Relaxed structures from a DFT study of AlAs (F-43m) with Se on 3.12% of the As sites (6.8×10²⁰ cm⁻³); periodic array of neutral dopants, at the undoped r2SCAN lattice

They can include metastable forms, forms that only their symmetry keeps from distorting, and reference structures, such as a clean host or a free molecule. Many lattices were held, and may come from another functional.

A doped cell (32 Al, 31 As and 1 Se atoms), relaxed in r2SCAN on the undoped crystal's lattice:
64
Lattice="11.3574 0 0 0 11.3574 0 0 0 11.3574" pbc="T T T"
Al 2.843 2.847 0.003
Al 8.52 2.838 0.006
Al 0.002 5.666 0.003
Al 5.683 5.676 0.006
Al 8.511 8.515 0.002
Al 5.692 11.356 0.003
Al 11.304 0.054 0.057
Al 2.898 8.46 0.057
As 1.434 1.418 1.422
As 7.103 1.418 1.422
As 4.262 4.257 1.422
As 9.94 4.256 1.422
As 1.411 7.096 1.422
As 7.101 7.096 1.422
As 4.263 9.947 1.422
As 9.94 9.924 1.422
Al 8.521 0.003 2.842
Al 5.683 2.838 2.842
Al 11.355 2.838 2.842
Al 2.847 5.676 2.842
Al 8.52 5.675 2.842
Al 5.683 8.511 2.842
Al 2.844 -0.001 2.851
Al 0.002 8.515 2.851
As 4.263 1.419 4.261
As 9.94 1.418 4.26
As 1.423 4.257 4.261
As 7.102 4.257 4.261
As 4.263 7.096 4.26
As 9.94 7.095 4.261
As 1.423 9.936 4.261
As 7.102 9.935 4.26
Al 5.683 0.003 5.679
Al 2.847 2.838 5.68
Al 8.521 2.838 5.68
Al 5.683 5.676 5.68
Al 11.356 5.676 5.68
Al 2.843 8.515 5.67
Al 8.52 8.511 5.68
Al 0.002 11.356 5.671
As 1.412 1.418 7.1
As 7.101 1.418 7.099
As 4.263 4.256 7.1
As 9.941 4.257 7.099
As 1.435 7.095 7.1
As 7.102 7.096 7.099
As 4.263 9.924 7.099
As 9.94 9.947 7.1
Al 2.899 0.054 8.464
Al 0.003 2.847 8.519
Al 5.683 2.838 8.514
Al 2.844 5.667 8.519
Al 8.521 5.676 8.514
Al 5.692 8.515 8.519
Al 11.304 8.459 8.464
Al 8.511 11.356 8.519
As 9.94 1.418 9.927
As 1.423 4.257 9.939
As 7.102 4.257 9.939
As 4.263 7.096 9.927
Se 1.423 9.936 9.94
As 7.102 9.936 9.939
As 4.263 1.418 9.952
As 9.94 7.095 9.952
